Computed values

monoclinic KOsOBr4 (space group C2/m)
functional: rev-vdW-DF2
E_form: -1.02 eV atom⁻¹

orthorhombic K2MnF4 (space group Fmmm)
functional: LDA
net spin moment: 0.00 μB per atom

monoclinic LuGa3C3 (space group Cc)
functional: HSE06
remark: doubtful: it includes the strain energy of another functional's geometry
E_form: 0.27 eV atom⁻¹

WZ InAs, uniaxial [0001] strain of +3%, laterally clamped
functional: PBE0
theoretical bandgap energy: 0.85 eV
expt.: InAs (wurtzite, P63mc): band gap 0.48 eV (nanostructure, 10 K, polarized photocurrent spectroscopy)

tetragonal ordered In0.5Ga0.375Al0.125As (space group P-4m2), +3% uniaxial strain parallel to [110]
functional: HSE06
cell parameter a: 4.201 angstrom
unit cell dimension c: 23.43 angstrom
calculated density: 5.203 g/cm3
mean NN distance: 2.530 angstrom
shortest In–X distance (X in the first shell): 2.627 angstrom
longest In–X distance (X = first-shell neighbor): 2.629 angstrom

tetragonal Fe14CoPd (space group I4/mmm)
functional: r²SCAN
net spin moment: 2.45 μB per atom

trigonal InB2NAs2 (space group P3m1)
functional: PET-OMat-S (machine-learned potential)
remark: without LO-TO splitting
highest optical phonon frequency at Γ: 937 1/cm

MnPt2Co3 (space group C2/m), +0.75% uniaxial strain along [010]
functional: HSE06
remark: doubtful: the cell isn't fully relaxed
theoretical bandgap energy: 0.00 eV

Ba2BiI (space group R-3m)
functional: GW (G₀W₀@r2SCAN)
theoretical bandgap energy: 1.89 eV

tetragonal Y4Ag3Zn (space group P4/mmm)
functional: MN15-L
N(E) within ~0.2 eV of EF: 0.886 states/eV per atom

monoclinic ferrocene (C10H10Fe), at 3 GPa
functional: LDA
theoretical bandgap energy: 2.58 eV

trigonal Pb3Ge3S2Se4 (space group P-3m1)
functional: r²SCAN
theoretical bandgap energy: 0.24 eV

orthorhombic AuCu5 (space group Pmmn), -1.5% uniaxial strain parallel to [001]
functional: r²SCAN
longest Au–X distance (X = first-shell neighbor): 2.645 angstrom
⟨ε⊥⟩: 0.504 %

rhombohedral NiPbH6 (space group R-3m), -1.2% biaxial strain parallel to (10-10)
functional: PBEsol
strain energy: 0.806 meV per atom
mean in-plane normal stress in the tension-positive convention: -1.126 GPa

tetragonal CuInSiTe4 (space group I-4)
functional: PBEsol
remark: doubtful
ε(0): 14.1

tetragonal SrCo2SiGe (space group I4mm)
functional: LDA
N(E) within ~0.2 eV of EF: 0.468 states/eV per atom

rhombohedral Na2ScInCl6 (space group R3), uniaxial [1-100] strain of +2.25%, laterally clamped
functional: PBEsol
strain energy: 0.920 meV per atom
longitudinal stress in uniaxial tension (+) or compression (−): 0.707 GPa

monoclinic InCrGaF6 (space group C2)
functional: r2SCAN+rVV10
E_form: -2.56 eV atom⁻¹

orthorhombic BaP2O4H4 (space group Ccce), -1% uniaxial strain parallel to [001]
functional: DD-r2SCANH
theoretical lowest direct bandgap: 8.570 eV

orthorhombic InGa3Al2N6 (space group C222), biaxially strained by -3% in the (001) plane, cell otherwise fixed
functional: PBEsol
remark: without LO-TO splitting
highest optical phonon frequency at Γ: 762 1/cm

Ti2Ag (space group Cmmm)
functional: PBEsol
calculated density: 6.851 g/cm3
mean NN distance: 2.811 angstrom
cell parameter a: 3.970 angstrom
unit-cell parameter b: 12.03 angstrom
unit cell dimension c: 4.135 angstrom

tetragonal Mn2B (space group I4/mcm)
functional: PBEsol
average volume per atom: 8.6 A^3/atom
expt.: volume 9.29 Å³/atom (diffraction)

tetragonal Ni3AlSn2 (space group P4/mmm), at 2.5 GPa
functional: HSE06
N(E) within ~0.2 eV of EF: 0.188 states/eV per atom

orthorhombic WPdSi (space group Pnma)
functional: PBEsol
N(E) within ~0.4 eV of EF: 0.604 states/eV per atom
polycrystalline shear modulus in the Voigt-Reuss-Hill approximation: 62.74 GPa
Hill-averaged Young's modulus: 173.2 GPa
Poisson's ratio (Hill): 0.380
polycrystalline longitudinal sound velocity: 5.095 km/s
speed of sound (shear waves, polycrystal): 2.240 km/s